* InCuPt2 (space group P4/mmm, no. 123): vdW-DF-C09 formation enthalpy -0.3 eV/atom
* CaYb (space group Pmmn), -0.75% uniaxial strain along [100]: GGA-PBEsol (remark: doubtful) density of states N(E) averaged over approximately EF ± 0.2 eV 1.048 states/eV per atom
* AlIn2As2Sb (space group P3m1, no. 156), (0001) biaxial strain, ε = -1.6%: GGA-PBEsol a 4.240 angstrom, c 10.70 angstrom, crystal density 5.265 g/cm³, mean NN distance 2.571 angstrom, shortest center-to-vertex distance in the Sb coordination polyhedron 2.723 angstrom, longest Sb–neighbour distance in the first coordination sphere 2.799 angstrom
* NbTa2AsO10 (space group Amm2, no. 38), (001) biaxial strain, ε = -1.5%: GGA-PBE a 6.918 angstrom, length of lattice vector b 6.929 angstrom, c 9.366 angstrom, crystal density 5.102 g/cm³, mean NN distance 1.820 angstrom, shortest center-to-vertex distance in the O coordination polyhedron 1.716 angstrom
* Ag7InO4 (space group C2/m, no. 12): GGA-PBE crystal density 6.706 g/cm³, mean NN distance 2.110 angstrom, a 7.188 angstrom, length of lattice vector b 6.703 angstrom, c 9.711 angstrom, interaxial angle β in the conventional cell 98.68 degrees
* Co4InZn (space group P-6m2): PET-OMat-S (machine-learned potential) cell volume per atom 13 Å³/atom
* Eu2Si5N8 (space group Pmn2_1, no. 31): PBE+U a 5.744 angstrom, length of lattice vector b 6.877 angstrom, c 9.395 angstrom [lab value: a = 5.713, b = 6.819, c = 9.337 Å (powder X-ray diffraction, on the paper's own axes)]
* Al3B3N5P (space group P3m1, no. 156): HSE computed direct band gap 0.643 eV
* cubic ReK2Cl6: r²SCAN (remark: not the ground state) bulk modulus 18 GPa [lab value: bulk modulus = 16.1 GPa]
* WCu2O4 (space group Fd-3m, no. 227): GGA-PBEsol crystal density 7.868 g/cm³, mean NN distance 1.923 angstrom, a 8.586 angstrom, average nearest-neighbor distance at the 6-coordinate Cu site 2.165 angstrom
* SrPbTi2O6 (space group Pmm2), -1.5% biaxial strain in the (010) plane: CHGNet 0.3.0 (machine-learned potential) cell volume per atom 13 Å³/atom
* ordered MnTe0.75Se0.25 (space group R-3m, no. 166), under uniaxial strain of +1.5% in the [0001] direction: GGA-PBEsol largest on-site spin moment 3.944 μ_B, E_strain 0.819 meV/atom, axial stress under uniaxial loading (tensile positive) 0.962 GPa
* LuY3O6 (space group R3, no. 146): GGA-PBEsol conduction-band effective mass 0.44 m_e
* WSSe, 2D sheet: PET-OMAD-S (machine-learned potential) mean 2D Young's modulus 127.7 N/m
* SrHfO3 (space group Amm2): GGA-PBEsol (remark: without LO-TO splitting) ω_max(Γ) 597 1/cm
* CuCo3Te4 (space group P2/m, no. 10): MACE-MPA-0 (machine-learned potential) bulk modulus 86 GPa
* ordered In0.5Al0.5N (space group I-42d, no. 122), (001) biaxial strain, ε = +1.2%: GGA-PBEsol E_strain 2.114 meV/atom, average in-plane normal stress (+ tensile, − compressive) 2.268 GPa
* RuCo2Si6 (space group P-3m1, no. 164): GGA-PBE cell volume per atom 14 Å³/atom
* TaSiC2 (space group P63mc): GGA-PBEsol crystal density 7.948 g/cm³, mean NN distance 1.956 angstrom, a 3.201 angstrom, c 10.97 angstrom, average nearest-neighbor distance at the 4-coordinate Ta site 2.071 angstrom
* elpasolite ScKRb2F6: optB88-vdW (remark: doubtful) hole effective mass (harmonic mean over directions) 5.643 m_e
* VTiZr2Si4 (space group Pmm2, no. 25), under 12 GPa pressure: r²SCAN density of states N(E) averaged over approximately EF ± 0.2 eV 0.447 states/eV per atom
* Cu6PtIr (space group P-6m2, no. 187): PET-OMat-S (machine-learned potential) formation enthalpy 0.0 eV/atom
* HgZn5Se6 (space group Pm), -1% biaxial strain in the (001) plane: GGA-PBEsol computed direct band gap 0.582 eV
* NiPd (space group R-3m, no. 166), (0001) biaxial strain, ε = -0.75%: GGA-PBE a 2.679 angstrom, c 12.78 angstrom, crystal density 10.36 g/cm³, mean NN distance 2.632 angstrom, shortest center-to-vertex distance in the Pd coordination polyhedron 2.632 angstrom, longest Pd–neighbour distance in the first coordination sphere 2.679 angstrom